[PBE0] marcasite iron disulfide, +1.6% uniaxial strain along [001], other dimensions held: computed band gap = 2.81 eV
[DFT (PBEsol)] tetragonal Hf5Zr2C7 (I4/mmm), -1% biaxial strain in the (001) plane: computed band gap = 0.00 eV
[LAK] NbAs (I41md), +1% biaxial strain in the (001) plane: computed band gap = 0.00 eV [lab value: unstrained NbAs (I41md): band gap = 0 eV (metallic, no gap)]
[MS2] monoclinic Cr3Se4 (C2/m), +2% uniaxial strain along [010], other dimensions held: computed band gap = 0.00 eV
[HSE06@PBE] α-cesium lead bromide: computed band gap = 2.26 eV
[PW91] rhombohedral Al4C3 (R-3m), -0.8% biaxial strain in the (0001) plane: computed band gap = 1.34 eV [lab value: unstrained Al4C3 (R-3m): band gap = 2.3 eV (single crystal, optical absorption)]
[DFT (PBEsol)] Hf3S2Se2Te2, two-dimensional (2D) nanosheet, +0.5% biaxial strain in its plane: computed band gap = 0.00 eV
[DFT (PBEsol)] hexagonal ordered Ba0.5Sr0.5VO3 (P-6m2), no spin: computed band gap = 0.00 eV
[BLYP] monoclinic HfMo3N4 (P2/m): computed band gap = 0.00 eV
[HSE06 hybrid DFT] cubic barium titanate (Pm-3m): computed band gap = 3.29 eV [lab value: band gap = 3.41 eV (thermal gap from high-temperature equilibrium conductivity (above 600 C), conductivity minimum vs PO2)]
[LDA (VWN)] tetragonal YPtBi (yttrium platinum bismuthide) (P42/mmc): computed band gap = 0.00 eV
[DFT-LDA] β-GaSe (P63/mmc): computed band gap = 0.82 eV [lab value: band gap = 2.0 eV]